Simulation summary

PBE0 gives HgZnSeTe (space group R3m) a calculated smallest direct gap of 1.114 eV.
PBE predicts that SnSi5C6 (space group P3m1) has a calculated smallest direct gap of 2.536 eV.
HSE06@PBE gives alpha-cristobalite SiO₂ (space group P4₁2₁2) (ε_biax = +2% in the (100) plane) a calculated smallest direct gap of 7.340 eV. Experiment gives unstrained SiO2 (P42/mnm) an optical gap of 8.75 eV (single crystal, 290 K, optical absorption threshold).
mBJ predicts that Cd₂Sn₂S₃Se (space group Cm) has a calculated smallest direct gap of 1.176 eV.